DFT results

As measured, AlCu2Mn (Fm-3m) has a volume of 13.17 Å³/atom (diffraction). Within GGA-PBEsol, AlCu2Mn Heusler alloy (space group Fm-3m) is found to have a volume of 12.5 A^3/atom.
Nb3Sn2Ta3 (space group P4mm) was studied in r²SCAN, where its volume equals 19.1 A^3/atom.
Co3Hf (space group Cmcm) was studied in r²SCAN, where its volume equals 13.0 A^3/atom.
Within GGA-PBEsol, Cd3Zr2 (space group R-3m) is found to have a volume of 20.8 A^3/atom.
Lu4Cu3Ag (space group Im-3m) was studied in r²SCAN, where its volume equals 19.9 A^3/atom.
B4HfTa (space group R3m) was studied in r²SCAN, where its volume equals 9.7 A^3/atom.
CuRbSe (space group Pnma) was studied in GGA-PBEsol, where its volume equals 27.0 A^3/atom.
La7O48Sb8SrTi8 (space group P1) was studied in HSE, where its volume equals 13.6 A^3/atom.
Within r²SCAN, C3TaTi2 (space group Immm) is found to have a volume of 10.5 A^3/atom.
As measured, LaO4P (P21/c) has a volume of 12.79 Å³/atom (diffraction). monoclinic LaO4P was studied in HSE, where its volume equals 12.9 A^3/atom.
Within r²SCAN, Mo3Au2Si6 (space group Immm) is found to have a volume of 14.7 A^3/atom.
When Al4C3 (R3m) is measured, the volume is 11.39 Å³/atom (diffraction). Al4C3 (space group R-3c) was studied in r²SCAN, where its volume equals 11.9 A^3/atom.
Within r²SCAN, LaYSn6 (space group Fm-3m) is found to have a volume of 26.8 A^3/atom.
In experiments on AgI2Tl (I4/mcm), the volume is 33.30 Å³/atom (diffraction). Within r²SCAN, AgI2Tl (space group I4/mcm) is found to have a volume of 34.4 A^3/atom.
Within r2SCAN+rVV10, CsCu2NaNi4Sn6Zr5 (space group P3m1) is found to have a volume of 22.5 A^3/atom.
Within r2SCAN+rVV10, K2O6PbTi2 (space group I4/mmm) is found to have a volume of 14.5 A^3/atom.